First-principles data

Li₂TeO₃ [Cc] (biaxial ε_∥ = -1%, (100) plane) was studied in PBE0@PBE, where its calculated bandgap equals 4.6 eV.

beta-cristobalite-type GeO₂ [I-42d] was studied in revPBE+D3(BJ), where its average volume per atom equals 15 Å3/atom. When GeO2 (P42/mnm) is measured, the volume is 9.26 Å³/atom (diffraction).

Within PBEsol, Ga4PAs2Sb [Amm2] is found to have an average volume per atom of 23 Å3/atom.

Within PBE, K₂La₂Ti₃O₁₀ [I4/mmm] (biaxial ε_∥ = +1.6%, (110) plane) is found to have a lattice constant a of 3.925 angstrom, a lattice parameter c of 30.53 angstrom, a calculated density of 4.658 g/cc, a ⟨d_NN⟩ of 2.086 angstrom, a shortest Ti–neighbor distance in the first coordination shell of 1.764 angstrom and a maximum first-shell Ti–neighbour separation r_max of 1.963 angstrom. When unstrained K2La2Ti3O10 (Ruddlesden-Popper type, I4/mmm) is measured, a = 3.877, c = 29.824 Å.

ordered Rb₀.₅Li₀.₅Ta₀.₅Nb₀.₅O₃ [R3m] was studied in PBEsol, where its formation energy from the elements equals -2.6 eV/atom.

Within PBE, LaScMn₂O₆ [P-3m1] is found to have a maximum local spin moment of 3.932 Bohr magnetons.

Within PBE, La2CrO6 [I-42m] (-1.5% biaxial strain in the (001) plane) is found to have a lattice constant a of 4.234 angstrom, a lattice parameter c of 15.86 angstrom, a calculated density of 4.974 g/cc, a ⟨d_NN⟩ of 1.993 angstrom, a shortest La–neighbor distance in the first coordination shell of 2.420 angstrom and a maximum first-shell La–neighbour separation r_max of 2.458 angstrom.

Within SevenNet-0 (machine-learned potential), h-MgO [P6₃/mmc] (at 12 gigapascals) (remark: without LO-TO splitting) is found to have a maximum zone-center phonon frequency (no LO-TO splitting) of 581 1/cm. In the lab, MgO (rocksalt, Fm-3m) at ambient pressure shows a highest zone-centre phonon of 401 cm⁻¹ (powder, IR absorption).